Computed values

## bismuth scandium oxide (BiScO3) (space group Pm-3m), at 5 GPa
PBEsol results
cell volume per atom: 12.6 Å³/atom
expt.: BiScO3 (C2) at ambient pressure: volume = 13.73 Å³/atom (diffraction)

## alpha-germanium
PBEsol+D3(BJ) results
cell volume per atom: 22.2 Å³/atom
expt.: volume = 22.63 Å³/atom (diffraction)